According to r²SCAN, YLuPBiO8 (space group #119) has a lowest zone-center optical phonon frequency (negative if imaginary) of 37.99 cm-1, an average electronic part of the relative permittivity of 3.943 and a n_avg (long-wavelength limit, mean over directions) of 1.986.
At the PBEsol+D3(BJ) level, ordered K0.5Na0.5CuSe (space group #164) shows a lowest zone-center optical phonon frequency (negative if imaginary) of 61.33 cm-1.
At the r²SCAN level, ordered Cs1.5Rb0.5PdTe2 (space group #5) (2 GPa) shows a lowest zone-center optical phonon frequency (negative if imaginary) of 34.48 cm-1.
As measured, VB2 (P6/mmm) has a volume of 7.93 Å³/atom (295 K, diffraction). At the r2SCAN+rVV10 level, AlB2-type VB2 (space group #191) shows a volume of 7.8 Å3/atom.
Experiment gives MgTe (phase not stated) a band gap of 3.49 eV. At the HSE level, MgTe (space group #156) shows a calculated band gap of 3.30 eV.
According to r2SCAN+D3(BJ), black P (space group Cmce) has an electronic density of states near the Fermi level (within about 0.2 eV) of 0.014 states/eV per atom.
At the MS0 level, NbRhGe (space group #216) shows an electron effective mass of 0.22 m₀.
According to WC, ordered Cs0.5Rb1.5Te (space group #115) has a hole effective mass (harmonic mean over directions) of 1.950 m₀, a G_H of 5.18 GPa, a VRH-averaged elastic modulus E of 13.59 GPa, a C11 of 18.89 GPa and a C12 of 9.32 GPa.